{"compound": "orthorhombic Hg₂Cu₄SiGeS₈", "space_group": "Amm2", "method": "LAK", "average electron effective mass [m0]": 0.17}
{"compound": "KAl6", "space_group": "Pm-3m", "method": "N12", "formation enthalpy [eV/atom]": 0.56}
{"compound": "trigonal Ga₂Ni₂ScSr", "space_group": "P-3m1", "method": "r2SCAN", "compression modulus [GPa]": 72}
{"compound": "trigonal diiron nitride", "space_group": "P-31m", "experiment": "a = 4.787, c = 4.42 Å (diffraction); Fe2N (phase not stated): density = 7.08 g/cm³ (X-ray density)", "method": "PBEsol", "lattice parameter a [Å]": 4.661, "cell length c [Å]": 4.293, "crystal density [g/cm³]": 7.752, "nearest-neighbor distance averaged over all atoms [Å]": 1.885, "smallest separation between any iron atom and another atom [Å]": 1.884}